trigonal Tl2PdF6 (space group P-3m1) was studied in HSE06, where its calculated Eg^dir equals 3.13 eV. Within optB86b-vdW, orthorhombic PbHgF4 (space group Fddd) is found to have a volume of 16.0 Å³/atom. Within HSE06+D3, hexagonal BaSe2 (space group P6_3/mmc) is found to have a volume of 37.6 Å³/atom. As measured, BaSe2 (C2/c) has a volume of 33.10 Å³/atom (diffraction). Within r2SCAN, orthorhombic Li3FeH5 (space group Imm2) is found to have a volume of 7.6 Å³/atom.